Within MACE-MPA-0+D3(BJ) (machine-learned potential), Se (P3121, No. 152) (remark: doubtful: it relaxed to a cell whose proportions differ from the given one's by over 8%; without LO-TO splitting) is found to have an ω_max(Γ) of 205 1/cm. As measured, Se (P3121) has a highest zone-centre phonon of 237 cm⁻¹ (trigonal, A1 Raman).

Within BLYP, LiPd2Sn (Fm-3m, No. 225) is found to have a V/N of 17 Å³/atom. Experimentally, it has a volume of 15.36 Å³/atom (diffraction).

PbMgSeTe (R3m, No. 160) was studied in MACE-MPA-0 (machine-learned potential), where its C44 equals 26.63 GPa, its Poisson's ratio νH in the Hill approximation equals 0.284, its longitudinal wave velocity of the polycrystalline aggregate equals 3.309 km/s, its isotropic aggregate VS equals 1.818 km/s and its elastic Debye temperature θD equals 198.1 K.

Mg4ZrSnSi2N8 (P1) was studied in PBEsol, where its calculated bandgap energy equals 2.5 eV.

Within vdW-DF-cx, Be5Zr (P6/mmm, No. 191) (remark: doubtful: the result may have an error that comes from the set-up or the analysis) is found to have a VRH shear modulus G of 121.3 GPa, an E_VRH of 270.6 GPa, a C11 of 245.1 GPa, a C12 of 49.14 GPa, a C13 of 49.52 GPa and a C33 of 270.2 GPa.

Within r²SCAN+rVV10, spinel Cr3O4 (Fd-3m, No. 227) (at 8 gigapascals) is found to have a magnetic moment per atom of 0.3 μ_B/atom.

BaSrTi2O6 (Pm, No. 6) (under biaxial strain of +2.4% in the (001) plane) was studied in rigid-ion Morse (force field) (remark: doubtful), where its V/N equals 13 Å³/atom.

Within LDA, WSTe (Cm, No. 8) (uniaxial ε_[100] = -2.4%, ε⊥ = 0) (remark: doubtful) is found to have an average electron effective mass of 0.52 m0.

InScSe3 (P63/mmc, No. 194) was studied in PBE, where its lowest optical-branch frequency at the BZ center (negative for an imaginary mode) equals 30.96 1/cm.

Sn5SeTe4 (I4/mmm, No. 139) was studied in rev-vdW-DF2, where its C44 equals 15.91 GPa, its Poisson's ratio νH in the Hill approximation equals 0.232, its longitudinal wave velocity of the polycrystalline aggregate equals 3.609 km/s, its isotropic aggregate VS equals 2.133 km/s and its elastic Debye temperature θD equals 220.3 K.

ZrSn4S10 (P-3m1, No. 164) (under biaxial strain of +1.6% in the (0001) plane) was studied in vdW-DF, where its E(ε) − E(0) equals 4.790 meV per atom and its average in-plane stress (tensile positive) equals 1.853 GPa.

GaVS2Se2 (P2/m, No. 10) (+5.4% shear deformation between [010] and [100]) was studied in PBE+D3(BJ), where its DOS near EF (about ±0.2 eV) equals 0.515 states/eV per atom, its spin polarisation in the vicinity of the Fermi level equals 23.93 %, its maximum site-projected spin moment equals 0.468 μB, its E(ε) − E(0) equals 1.937 meV per atom and its shear stress component equals 0.585 GPa.

wurtzite SiGe was studied in PW91, where its calculated lowest direct band-gap energy E_dir equals 0.553 eV.

AlB2P3 (Cmcm) was studied in rev-vdW-DF2, where its calculated bandgap energy equals 0.5 eV.

Al6PAs5 (Pm, No. 6) was studied in LDA, where its average electron effective mass equals 0.31 m0.

Within WC, Sc2BiAlO6 (R3, No. 146) (-2% [0001] uniaxial strain) is found to have a V/N of 12 Å³/atom.